{"compound": "Y2GeSb", "space_group": "Cmcm", "method": "r²SCAN+rVV10", "volume [Å³ per atom]": 26.1}
{"compound": "HfNiZn5", "space_group": "P4/mmm", "method": "DFT-r2SCAN", "volume [Å³ per atom]": 15.3}
{"compound": "Na2AgF6", "space_group": "P21/c", "method": "DFT-r2SCAN", "volume [Å³ per atom]": 14.1}
{"compound": "TlMgUBr6", "space_group": "P-31c", "method": "r²SCAN+U", "volume [Å³ per atom]": 36.5}
{"compound": "Sr2Zn", "space_group": "Pnma", "method": "DFT-r2SCAN", "volume [Å³ per atom]": 37.4}
{"compound": "LiMgBrCl2", "space_group": "P21/m", "method": "r²SCAN+rVV10", "volume [Å³ per atom]": 21.8}
{"compound": "Cu4Hf7S16", "space_group": "R3m", "method": "DFT-r2SCAN", "volume [Å³ per atom]": 20.7}
{"compound": "Ba4SiAt4", "space_group": "C2/m", "method": "r²SCAN+rVV10", "volume [Å³ per atom]": 48.3}
{"compound": "FeCo3Si4", "space_group": "R3", "method": "DFT-r2SCAN", "volume [Å³ per atom]": 10.7}
{"compound": "Ag2PdCr2S6", "space_group": "C2/m", "method": "DFT-r2SCAN", "volume [Å³ per atom]": 20.4}
{"compound": "Li2SrAg2Sb2", "space_group": "R-3m", "method": "DFT-r2SCAN", "volume [Å³ per atom]": 23.2}
{"compound": "C13H8CuF3N2Se", "space_group": "C2/m", "method": "r²SCAN+rVV10", "volume [Å³ per atom]": 11.1}
{"compound": "Cs4U3Mo3O20", "space_group": "P1", "method": "DFT-r2SCAN", "volume [Å³ per atom]": 19.2, "measured": "volume 18.76 Å³/atom (diffraction)"}
{"compound": "TaPd2Ag", "space_group": "P4/mmm", "method": "DFT-r2SCAN", "volume [Å³ per atom]": 16.1}
{"compound": "Sr3Mn2PuO9", "space_group": "C2/m", "method": "r²SCAN+U", "volume [Å³ per atom]": 12.8}
{"compound": "MgNi4Sn", "space_group": "F-43m", "method": "DFT-r2SCAN", "volume [Å³ per atom]": 13.1}
{"compound": "NpSnF6", "space_group": "Fm-3m", "method": "DFT-r2SCAN", "volume [Å³ per atom]": 23.6}
{"compound": "C26H32N2O13", "space_group": "C2", "method": "r²SCAN+rVV10", "volume [Å³ per atom]": 9.2}
{"compound": "Rb2AgLuCl6", "space_group": "Fm-3m", "method": "r²SCAN+rVV10", "volume [Å³ per atom]": 28.5}
{"compound": "MgFe3Ru3P4", "space_group": "P-6m2", "method": "DFT-r2SCAN", "volume [Å³ per atom]": 13.0}
{"compound": "Mg8In5Sn", "space_group": "I-4", "method": "DFT-r2SCAN", "volume [Å³ per atom]": 24.0}
{"compound": "Pr5Ru3Al2", "space_group": "I213", "method": "DFT-r2SCAN", "volume [Å³ per atom]": 24.4}
{"compound": "LuZrF7", "space_group": "P21", "method": "DFT-r2SCAN", "volume [Å³ per atom]": 15.0}
{"compound": "YNiRhGa2", "space_group": "P4/nmm", "method": "DFT-r2SCAN", "volume [Å³ per atom]": 16.7}